{"compound": "K2Cu2ThS4", "space_group": "C2/m", "experimental value": "band gap = 2.17 eV (optical measurement)", "method": "HSE06", "calculated energy band gap [eV]": 2.09}
{"compound": "VSiO3", "space_group": "C2/c, monoclinic", "method": "r²SCAN", "calculated energy band gap [eV]": 2.05}
{"compound": "MgCN2", "space_group": "I-42d", "method": "r²SCAN", "average surface energy γ_avg of the Wulff particle [J m⁻²]": 0.70, "fraction of the Wulff shape covered by the predominant {hkl} family [%]": 40, "degree of flatness of the equilibrium particle shape": 1, "Wulff shape elongation": 2.134, "particle sphericity from the Wulff construction": 0.88, "formation energy of a 5 nm nanoparticle [eV/atom]": -0.578}
{"compound": "Zr2NiGe2 (zirconium nickel germanide)", "space_group": "C2/m, monoclinic", "method": "LDA", "enthalpy of formation [eV/atom]": -0.89}
{"compound": "Cs12RhIr3F28 (cesium rhodium iridium fluoride)", "space_group": "Immm, orthorhombic", "method": "r²SCAN", "remark": "the magnetic order is undecided", "largest site-resolved magnetic moment [Bohr magnetons]": 0.54, "magnetisation μ0M [T]": 0.05, "energy of the lowest non-ferromagnetic order relative to the ferromagnetic state [meV per magnetic atom]": 0.0}
{"compound": "CaAl2Si2 (calcium aluminum silicide)", "space_group": "P-3m1, trigonal", "system": "(10-12) facet", "method": "r²SCAN", "surface energy σ [J m⁻²]": 0.90}
{"compound": "Sr8Cr7O28(SO4)", "space_group": "P1", "method": "r²SCAN", "mass density [g/cm^3]": 3.92, "decomposition energy ΔEd (compound minus competing phases) [meV/atom]": 1, "energy of cohesion [eV/atom]": 5.30}
{"compound": "Tl7CuS8O24F8", "space_group": "Cm, monoclinic", "method": "HSE06", "magnetic moment per atom [μ_B/atom]": 0.00}
{"compound": "CaMg7Zn16As16", "space_group": "C2/m", "method": "r2SCANh", "calculated energy band gap [eV]": 1.01}
{"compound": "Sc3AlO6 (scandium aluminum oxide)", "space_group": "R3, rhombohedral", "method": "r²SCAN", "mass density [g/cm^3]": 3.97, "decomposition energy ΔEd (compound minus competing phases) [meV/atom]": 69, "energy of cohesion [eV/atom]": 6.92}
{"compound": "LaYSiO4(CN2)", "space_group": "P21/c, monoclinic", "method": "r2SCAN+U, at the ground state's structure", "Ce(III) 5d level depth below EC (est.) [eV]": 0.52}
{"compound": "Cu3PSe4", "space_group": "Pmn21, orthorhombic", "experimental value": "volume = 20.39 Å³/atom (diffraction)", "method": "r2SCAN+rVV10", "V/N [Å3/atom]": 20.1}